First-principles data

crystal & space group & case & theory & remark & result & measured \\
\hline
CaF2-type cobalt disilicide & - & - & PW91 & - & DOS within ~0.2 eV of EF 0.355 states/eV per atom; Fermi-surface average of vF 7.341 10⁵ m/s & - \\
WN & I4/mmm & - & DFT-PBE & doubtful: it includes the strain energy of another functional's geometry & E_form -0.07 eV per atom & WN (δ, WC-type, P-6m2): formation enthalpy = -24.5 kJ/mol (298 K) \\
W2Nb2GeSi7 & Pm & - & MACE-MPA-0 (machine-learned potential) & without LO-TO splitting & maximum zone-center phonon frequency (no LO-TO splitting) 377 cm^-1 & - \\
ilmenite-type LN & - & -2.4% isotropic strain within the (0001) plane & DFT-PBE & - & atomic volume 11.2 Å³ per atom & unstrained LiNbO3 (R-3): volume = 11.26 Å³/atom (diffraction) \\
MnPdNi2 & R3m & - & MACE-MPA-0 (machine-learned potential) & not the ground state & lowest zone-center optical phonon frequency (negative if imaginary) 79.33 cm^-1 & - \\
WGe3O8 & C2 & - & DFT-PBEsol & - & atomic volume 16.3 Å³ per atom & - \\
tetragonal strontium tin oxide & - & -3% isotropic strain within the (100) plane & DFT-r2SCAN & - & harmonic average of the effective mass of holes over crystal directions 1.629 m_e; strain energy per atom 26.57 meV atom⁻¹; mean in-plane normal stress in the tension-positive convention -10.89 GPa & - \\
ZnNiPCl & I-4m2 & 3 GPa & PET-OMAD-S (machine-learned potential) & - & atomic volume 15.7 Å³ per atom & - \\
Ti6NbN7 & R-3m & - & PET-MAD-S 1.6 (machine-learned potential) & - & isotropic shear modulus μ (Hill approximation) 145.4 GPa; Hill-averaged Young's modulus 366.8 GPa; elastic modulus C11 436.0 GPa; elastic modulus C12 138.7 GPa; elastic modulus C13 188.8 GPa; elastic modulus C33 400.1 GPa & - \\
MnCoP & P-62m & +2.4% isotropic strain within the (0001) plane & DFT-PBE & - & unit cell dimension a 5.985 angstrom; unit cell dimension c 3.368 angstrom; mass density 6.907 g/cc; average nearest-neighbour interatomic distance 2.315 angstrom; shortest Mn–neighbor distance in the first coordination shell 2.421 angstrom; maximum first-shell bond length around manganese 2.709 angstrom & - \\
Be3ZnO4 & Amm2 & +0.75% uniaxial strain along [010] & DFT-PBEsol & - & harmonic average of the effective mass of holes over crystal directions 1.301 m_e & - \\
Hf2Te3S3 & - & sheet, +3% biaxial strain in its plane & DFT-PBEsol & - & DOS within ~0.2 eV of EF 0.199 states/eV per atom; strain energy per atom 10.12 meV atom⁻¹; avg. in-plane σ2D (tension > 0) 1.799 N/m & - \\
ordered Mo0.25W0.75 & Ama2 & - & DFT-r2SCAN & - & atomic volume 16.1 Å³ per atom & - \\
zinc(II) selenide & P63mc & - & r²SCAN+D4 & - & atomic volume 22.5 Å³ per atom & ZnSe (F-43m): volume = 22.55 Å³/atom (diffraction) \\
PtMn & P4/mmm & - & DFT (LDA) & doubtful: the run may have ended in a false, metastable or unconverged electronic or spin state & DOS within ~0.4 eV of EF 0.671 states/eV per atom; maximum atom-resolved spin moment 3.298 μB & ordered moment = 4.3 μB (tetragonal, for Mn, 290 K) \\
ordered Ta0.5Nb0.5Bi & Pc & - & DFT-PBEsol & - & average Bi-site bond length (6 nearest neighbors) 2.855 angstrom & - \\
Cd2HgSTe2 & Imm2 & +0.8% uniaxial strain along [001] & DFT-r2SCAN & - & atomic volume 32.0 Å³ per atom & - \\
LiInHf2O6 & Pmm2 & - & PW91 & - & atomic volume 14.6 Å³ per atom & - \\
Bi2RuScO6 & R3 & - & MACE-MPA-0 (machine-learned potential) & - & isotropic shear modulus μ (Hill approximation) 40.69 GPa; Hill-averaged Young's modulus 107.0 GPa; elastic modulus C11 178.4 GPa; elastic modulus C12 106.7 GPa; elastic modulus C13 65.31 GPa; elastic modulus C33 99.07 GPa & - \\
AgCuI2 & P3m1 & - & DFT-PBEsol & - & E_form -0.30 eV per atom & - \\
Ti2NbVSi4 & Pmm2 & - & TPSS & - & DOS within ~0.2 eV of EF 0.609 states/eV per atom & - \\
MgZnO2 & R3m & at 4 GPa & DFT-PBEsol & - & static εr 7.2 & - \\
VCr3B3C & Amm2 & +0.8% isotropic strain within the (001) plane & PW91 & - & DOS within ~0.2 eV of EF 0.670 states/eV per atom & - \\
Mn2AuAl & P4/mmm & - & DFT-PBEsol & - & E_form -0.04 eV per atom & - \\